Simulation summary

## tetragonal In₃P₂As (space group I4/mmm)
PBEsol results
V/N: 21.0 Å³/atom

## Zr6PtSn (space group Pm-3)
PBEsol results
lowest optical phonon frequency at Γ (imaginary shown as negative): 91.77 1/cm

## zircon-type ScVO4 (space group I41/amd), -3.6% uniaxial strain along [001]
HSE06 results
calculated direct band gap: 4.401 eV
median optical transition energy: 8.682 eV
strain energy per atom: 13.76 meV per atom
tension-positive uniaxial stress: -10.73 GPa
expt.: unstrained ScVO4 (I41/amd): optical gap 3.49 eV (77 K, lowest band of the luminescence excitation spectrum)

## tetragonal ordered Mg₀.₅Zn₀.₅Se (space group P4/mmm)
WC results
elastic-constant Debye temperature TD: 350.2 K

## tetragonal ScRhSnAl₄ (space group P4/mmm), (100) in-plane biaxial strain of -1%
SOGGA results
V/N: 17.3 Å³/atom

## tetragonal Co₃Pt₅ (space group P4/mmm)
PBEsol results
remark: doubtful
MAE (positive for easy axis): -0.107 meV per atom
K_MCA (> 0 for an easy axis): -1.270 MJ/m³

## orthorhombic InGaNAs (space group Pmm2)
r2SCAN results
mean density of states in a window of roughly ±0.4 eV centred on EF: 0.121 states/eV per atom

## cubic CoAg₃ (space group Pm-3m)
AM05 results
E_form: 0.39 eV/atom

## hexagonal FeS (space group P-6m2)
HSE06 results
remark: not the ground state
net spin moment: 1.91 μB per atom

## trigonal Ba₂NiF₆ (space group P-3m1)
HSE06 results
highest spin moment of any atom: 1.790 μB
expt.: Ba2NiF6 (tetragonal, I4/mmm): ordered moment 1.9 μB (for Ni, 4.2 K)

## pseudobrookite-type Ga₂TiO₅
r2SCAN results
E_onset (α = 10 μm⁻¹): 3.926 eV
reflectance (589 nm): 13.78 %
index of refraction at 589 nm: 2.181
589 nm extinction coefficient: 0.000
index of refraction at 193 nm: 2.611
193 nm extinction coefficient: 0.934

## trigonal Hf₄SnS₃Se₇ (space group P3m1)
BEEF-vdW results
remark: doubtful: the gap is so narrow that the bands may be inverted
hole effective mass mh* harmonically averaged over directions: 0.273 m0

## orthorhombic HfFeH (space group Pmma)
SevenNet-l3i5 (machine-learned potential) results
G_Hill: 50.28 GPa
E_Hill: 137.3 GPa
Poisson's ratio (Hill): 0.365
polycrystalline longitudinal sound velocity: 4.452 km s⁻¹
aggregate shear-wave velocity VS: 2.051 km s⁻¹
elastic-constant Debye temperature TD: 310.3 K

## monoclinic Nb₂MoSe₈ (space group C2/m)
r2SCAN results
mean density of states in a window of roughly ±0.4 eV centred on EF: 0.537 states/eV per atom

## monoclinic Sc₃Cu₂Si₄ (space group C2/m)
PBEsol results
E_form: -0.71 eV/atom

## InSnCu2 (space group P-3m1), P-3m1 order with 75% unlike pairs
BEEF-vdW results
remark: doubtful: it includes the strain energy of another functional's geometry
ΔE relative to the P-3m1 ordered structure (50% unlike pairs): -0.714 meV per atom

## ZrTiSnS6 (space group P3m1)
HSE06 results
calculated VBM–CBM gap: 1.31 eV

## monoclinic HfTaNb₂S₈ (space group C2/m), (100) in-plane biaxial strain of +2%
r2SCAN+D3(BJ) results
V/N: 20.6 Å³/atom

## CaLaPd2Si4 (space group Amm2)
PET-OMat-S (machine-learned potential) results
G_Hill: 38.27 GPa
E_Hill: 101.0 GPa
Poisson's ratio (Hill): 0.320
polycrystalline longitudinal sound velocity: 5.179 km s⁻¹
aggregate shear-wave velocity VS: 2.665 km s⁻¹
elastic-constant Debye temperature TD: 330.5 K

## ZnN6 (space group C2), -2% biaxial strain in the (001) plane
DD-r2SCANH results
calculated direct band gap: 6.695 eV

## Ta3WO6 (space group R3)
PBEsol results
unit cell dimension a: 4.803 Å
lattice parameter c: 16.75 Å
theoretical density: 12.25 g/cm^3
average nearest-neighbor distance ⟨dNN⟩: 2.096 Å

## rhombohedral In₆AlP₃As₄ (space group R3m), P = 2 GPa
SevenNet-l3i5 (machine-learned potential) results
V/N: 21.3 Å³/atom

## tetragonal GdSH (space group P4/nmm), P = 4 GPa
PBEsol results
unit cell dimension a: 3.734 Å
lattice parameter c: 6.275 Å
theoretical density: 7.224 g/cm^3
average nearest-neighbor distance ⟨dNN⟩: 2.449 Å
smallest first-neighbour distance of sulfur: 2.756 Å
maximum distance from S to its first-shell neighbors: 2.829 Å

## tetragonal Eu₂Zn₇Al (space group P-4m2), [110] axis strained uniaxially by +1%
r2SCAN results
near-EF spin polarization: 47.56 %
highest spin moment of any atom: 6.840 μB
strain energy per atom: 0.299 meV per atom
tension-positive uniaxial stress: 0.578 GPa

## orthorhombic CaLuSi₂ (space group Amm2)
HSE06 results
lowest optical phonon frequency at Γ (imaginary shown as negative): 137.8 1/cm

## tetragonal Hf₂Ni₂AlAs (space group I-42d)
r2SCAN+rVV10 results
hole effective mass mh* harmonically averaged over directions: 0.610 m0

## tetragonal Ti₂MnPt₂CuAl₂ (space group P-4m2)
PBEsol results
K0: 194 GPa

## LuCu2O4 (space group I41/a), +2% uniaxial strain along [001], other dimensions held
r2SCAN results
mean density of states in a window of roughly ±0.4 eV centred on EF: 0.251 states/eV per atom
near-EF spin polarization: 87.76 %
highest spin moment of any atom: 0.319 μB
strain energy per atom: 4.678 meV per atom
tension-positive uniaxial stress: 7.825 GPa

## Mo2VReS8 (space group Imm2), -1.2% biaxial strain in the (010) plane
r2SCAN+D3(BJ) results
remark: doubtful
electron band mass: 0.68 m0

## orthorhombic MnFeCo₆ (space group Cmmm)
PBEsol results
remark: doubtful
unit cell dimension a: 4.909 Å
b: 13.78 Å
lattice parameter c: 2.447 Å
theoretical density: 9.317 g/cm^3
average nearest-neighbor distance ⟨dNN⟩: 2.440 Å

## cubic Ta (space group Pm-3n)
r2SCAN results
V/N: 18.6 Å³/atom
expt.: Ta (P-421m): volume 18.41 Å³/atom (diffraction)

## YPb3 (space group Pm-3m)
mBEEF results
remark: doubtful
mean density of states in a window of roughly ±0.2 eV centred on EF: 0.501 states/eV per atom
Fermi velocity averaged over the Fermi surface: 6.465 10⁵ m/s